Measurements on As2O3 (P21/c) find a highest zone-centre phonon of 814 cm⁻¹ (Raman). r²SCAN+rVV10, harmonic predicts that As<sub>2</sub>O<sub>3</sub> (space group Fdd2, no. 43) has a lowest optical phonon at Γ (negative if imaginary) by r2SCAN of 19 cm⁻¹, a highest phonon at Γ without the LO shift by r2SCAN of 832 cm⁻¹, a lowest phonon among the waves that double the cell (negative if imaginary) by r2SCAN of 11 cm⁻¹, a most imaginary phonon (negative, or 0 if there is none) by r2SCAN of 0 cm⁻¹, a top of the phonon spectrum by r2SCAN of 836 cm⁻¹ and a mean phonon frequency by r2SCAN of 358 cm⁻¹.